Compound  Symmetry  Case  Functional  Remark  Result  expt.
TiAl2  P6/mmm  -  r²SCAN  -  formation energy -0.34 eV per atom  -
Rh5 Y1  P6/mmm, No. 191  -  GGA-PBE  -  density 9.82 g/cm³; energy relative to the most stable decomposition products 82 meV/atom; E_coh per atom 5.76 eV per atom; DOS at EF 1.32 per eV per atom  -
shandite-type Pd3Pb2Se2  -  -  r²SCAN  -  density 9.72 g/cm³; energy relative to the most stable decomposition products 5 meV/atom; DOS at EF 0.37 per eV per atom  Pd3Pb2Se2 (phase not stated): density 9.89 g/cm³ (experimental density)
Bi1 Ti2  I4/mmm, No. 139  spin polarisation off  r²SCAN  -  compression modulus 86 GPa  -
Cs2 Mg1 Po4 Sn1  I-42m, No. 121  -  r2SCAN+rVV10  -  formation energy -0.77 eV per atom  -
L21 Ni2HfSn  -  -  r²SCAN  -  shear modulus 56 GPa; elastic modulus 152 GPa  -
Na1 Ni2 P2  P4/mmm, No. 123  -  r2SCAN+rVV10  -  net magnetic moment μ 0.09 μB per atom  -
As3 Ce1 La2  I4/mmm, No. 139  -  r²SCAN  -  mean atomic volume 29.3 Å³/atom  -
Be1 Co2 Ti1  Fm-3m, No. 225  -  GGA-PBEsol  -  formation energy -0.46 eV per atom  -
Li1 O8 V4  P1, No. 1  -  r2SCAN+U  -  net magnetic moment μ 0.38 μB per atom  -
Ag1 Cl6 Cs2 Sb1  P4/mmm, No. 123  -  r2SCAN+rVV10  -  mean atomic volume 30.1 Å³/atom  Ag1 Cl6 Cs2 Sb1 (Fm-3m): volume 30.32 Å³/atom (213 K, diffraction)
CdB6O10  C2  -  r²SCAN  -  mean atomic volume 10.3 Å³/atom  -
Bi2 Pb2 Te5  P-3m1, No. 164  -  r2SCAN+rVV10  -  density 7.70 g/cm³; energy relative to the most stable decomposition products 68 meV/atom; E_coh per atom 2.95 eV per atom; DOS at EF 0.07 per eV per atom  Bi2 Pb2 Te5 (Pb2Bi2Se5 type, P-3m1): density 8.1 g/cm³ (film, from lattice parameters, electron diffraction)
ramsdellite MnO2  Pnma  -  GGA-PBE  -  formation energy -1.68 eV per atom  formation enthalpy -520.1 kJ/mol (orthorhombic, 298 K)
B1 La1 N1 Pt1  P4/nmm, No. 129  -  GGA-PBE  -  net magnetic moment μ 0.00 μB per atom  -
As1 Ba1 Cs2 I1  P4/nmm, No. 129  -  GGA-PBE  -  net magnetic moment μ 0.00 μB per atom  -
AgMnF3  Cmcm  gap: HSE06, wavelength: 589, thickness: 500  r2SCAN+U with independent particles and HSE06's gap, where absorption reaches 1 per μm  by direct transitions alone, 0.69 eV above the indirect gap  absorption onset (α = 1 μm⁻¹) 3.41 eV  -
Al1 Mn1 Ru1  Cmmm, No. 65  -  r²SCAN  -  formation energy -0.51 eV per atom  -
Cs1 Mn1 Te2  C2/c, No. 15  -  GGA-PBE  -  mean atomic volume 40.5 Å³/atom  -
Ag3 Bi1 S3  R3m, No. 160  -  r2SCAN+D4  -  density 6.96 g/cm³; energy relative to the most stable decomposition products 44 meV/atom  -
Br5 Pt1 Rb2  I4/mmm, No. 139  -  r²SCAN  -  formation energy -1.23 eV per atom  -
Mo1 Os3  P63/mmc, No. 194  -  r²SCAN  -  net magnetic moment μ 0.00 μB per atom  -
F3 Mn1  Immm, No. 71  -  r2SCAN+U  -  formation energy -2.66 eV per atom  F3 Mn1 (C2/c): formation enthalpy -1071 kJ/mol (298.15 K)
Sc2Mn3Be  Pmma  -  r²SCAN  -  formation energy -0.15 eV per atom  -